First-principles data

| formula | space group | system | functional | remark | result | lab value |
|---|---|---|---|---|---|---|
| GaS | - | sheet, +0.5% uniaxial strain in its plane, at right angles to a shortest lattice vector | PBE | - | theoretical direct gap E<sub>g</sub>,dir 2.406 eV | - |
| Ba<sub>2</sub>NbTiO<sub>6</sub> (barium niobium titanium oxide) | P4/mmm | +3.6% shear strain between [100] and [001] | PBEsol | - | average nearest-neighbor distance 2.164 Å; minimum distance from Ti to its nearest neighbors 2.017 Å; d<sub>max</sub> from Ti to its first coordination shell 2.019 Å | - |
| Pb<sub>4</sub>C<sub>3</sub>Ge | Amm2 | -3% biaxial strain in the (010) plane | PET-MAD-S 1.6 (machine-learned potential) | - | cell volume per atom 21.3 Å³ per atom | - |
| CrVSe<sub>4</sub> (chromium vanadium selenide) | Imma | at 2 GPa | PBE | - | N(E) within ~0.4 eV of E<sub>F</sub> 0.636 states/eV per atom; spin polarisation in the vicinity of the Fermi level 2.16 %; maximum atom-resolved spin moment 2.383 μ_B | - |
| Ni<sub>3</sub>Sb<sub>2</sub>PCl | C2 | -2% uniaxial strain along [001] | SevenNet-l3i5 (machine-learned potential) | - | ΔE vs. the undeformed cell 1.510 meV atom⁻¹; uniaxial stress (+ tensile, − compressive) -1.422 GPa | - |
| GeHfO4 | Cmmm | - | PBE | - | cell volume per atom 11.3 Å³ per atom | GeHfO4 (I41/a): volume = 10.34 Å³/atom (diffraction) |
| LuGa<sub>2</sub>AlO<sub>6</sub> (lutetium gallium aluminum oxide) | Cm | - | MACE-MPA-0 (machine-learned potential) | - | Hill shear modulus 65.03 GPa; E<sub>Hill</sub> 169.1 GPa; ν<sub>H</sub> 0.300; v<sub>L</sub> (polycrystal) 6.064 km/s; transverse sound velocity v<sub>t</sub> of the polycrystalline aggregate 3.243 km/s; Debye temperature derived from elastic moduli 474.4 K | - |
| CaCu<sub>2</sub>O<sub>4</sub> (calcium copper oxide) | I4<sub>1</sub>/a | -3% biaxial strain in the (001) plane | BLYP+D3 | - | effective mass of electrons 2.49 m_e | - |
| scandium tantalate (ScTaO<sub>4</sub>) | P2<sub>1</sub> | - | PBE | - | cell volume per atom 11.2 Å³ per atom | - |
| RuCo<sub>2</sub>NiSi<sub>8</sub> (ruthenium cobalt nickel silicide) | R3m | - | SevenNet-0 (machine-learned potential) | without LO-TO splitting | highest Γ-point phonon frequency 368 cm-1 | - |
| HfNbZr<sub>2</sub>O<sub>8</sub> (hafnium niobium zirconium oxide) | I-42m | - | MACE-MPA-0 (machine-learned potential) | - | lowest zone-center optical phonon frequency (negative if imaginary) 92.41 cm-1 | - |
| SiTeH<sub>2</sub> | P4/mmm | - | SCAN | - | formation energy from the elements 0.29 eV/atom | - |
| KLaHfTiO<sub>6</sub> | F-43m | - | PBE | - | cell volume per atom 13.1 Å³ per atom | - |
| titanium aluminide (TiAl) | P4/nmm | - | PBEsol | without LO-TO splitting | highest Γ-point phonon frequency 280 cm-1 | - |
| Mo-Al compound MoAl<sub>3</sub> | I4/mmm | - | LDA | - | lowest zone-center optical phonon frequency (negative if imaginary) 198.8 cm-1 | - |
| hexagonal GST-147 | P-3m1 | - | rVV10 | - | cell length a 4.378 Å; c lattice constant 23.94 Å; crystallographic density D<sub>x</sub> 6.072 g/cm3; average nearest-neighbor distance 3.073 Å; minimum distance from Ge to its nearest neighbors 3.056 Å; d<sub>max</sub> from Ge to its first coordination shell 3.056 Å | a = 4.21, c = 23.65 Å (hexagonal), density = 6.503 g/cm³ (trigonal, calculated from lattice parameters) |
| Li<sub>6</sub>ZnS<sub>4</sub> (lithium zinc sulfide) | P6<sub>3</sub>mc | - | PET-OMAD-S (machine-learned potential) | - | cell volume per atom 15.8 Å³ per atom | - |
| Sb<sub>4</sub>PO<sub>4</sub>I | C2/m | - | r2SCAN+rVV10 | doubtful: it includes the strain energy of another functional's geometry | formation energy from the elements -0.88 eV/atom | - |
| full-Heusler AlTaRu<sub>2</sub> | - | - | PET-OMAD-S (machine-learned potential) | - | v<sub>L</sub> (polycrystal) 5.905 km/s; transverse sound velocity v<sub>t</sub> of the polycrystalline aggregate 3.345 km/s; Debye temperature derived from elastic moduli 456.1 K | - |
| ZnO | P42/mnm | -0.75% uniaxial strain along [100] | PBEsol | - | lowest zone-center optical phonon frequency (negative if imaginary) 38.08 cm-1 | - |
| Rb2AgTaS4 | Fddd | - | HSE06@PBE | - | theoretical band-gap energy 3.71 eV | - |
| 1T-titanium diselenide | P-3m1 | +2% biaxial strain in the (0001) plane, other dimensions held | rev-vdW-DF2 | - | mean carrier speed at the Fermi energy 3.243 10⁵ m/s; ΔE vs. the undeformed cell 6.827 meV atom⁻¹; average of the two in-plane principal stresses (tension taken as positive) 2.682 GPa | - |
| Cs<sub>3</sub>Mn<sub>2</sub>ZnF<sub>9</sub> (cesium manganese zinc fluoride) | P6<sub>3</sub>/mmc | - | PBE+U | - | magnetic moment per atom 0.00 Bohr magnetons per atom | - |
| tin ditelluride (SnTe<sub>2</sub>) | Fd-3m | - | LDA | - | cell volume per atom 29.6 Å³ per atom | - |
| ordered Hf<sub>0.5</sub>Zr<sub>0.5</sub>O<sub>2</sub> | P-4m2 | - | GW (G0W0 from PBE) | - | theoretical band-gap energy 5.85 eV | - |
| germanium (Ge) | - | atomically thin sheet | PBEsol | - | N(E) within ~0.2 eV of E<sub>F</sub> 0.138 states/eV per atom | - |
| EuSrSeTe | R3m | -3% uniaxial strain along [0001] | PBE | - | magnetic moment per atom 1.75 Bohr magnetons per atom | - |
| Ta5N6 | P63/mcm | +2% biaxial strain in the (0001) plane, other dimensions held | PBEsol | - | theoretical band-gap energy 0.00 eV | - |
| Co-Cu-Ga compound Co<sub>3</sub>Cu<sub>4</sub>Ga | P3m1 | - | SevenNet-0 (machine-learned potential) | - | lowest zone-center optical phonon frequency (negative if imaginary) 32.13 cm-1 | - |
| ordered Mg<sub>0.4</sub>Cd<sub>0.4</sub>Hg<sub>0.2</sub>Se | R3m | - | PET-MAD-S 1.6 (machine-learned potential) | without LO-TO splitting | highest Γ-point phonon frequency 313 cm-1 | - |
| Ta-Pt-Al compound TaPtAl<sub>2</sub> | I4/mmm | - | r2SCAN | doubtful: it includes the strain energy of another functional's geometry | formation energy from the elements -0.33 eV/atom | - |
| LaMn<sub>2</sub>Ge<sub>2</sub> (lanthanum manganese germanide) | I4/mmm | spins ferromagnetic | r2SCAN | - | magnetic moment per atom 1.31 Bohr magnetons per atom | LaMn2Ge2 (I4/mmm): saturation moment per atom = 0.62 μB (single crystal, 0 K, magnetization) |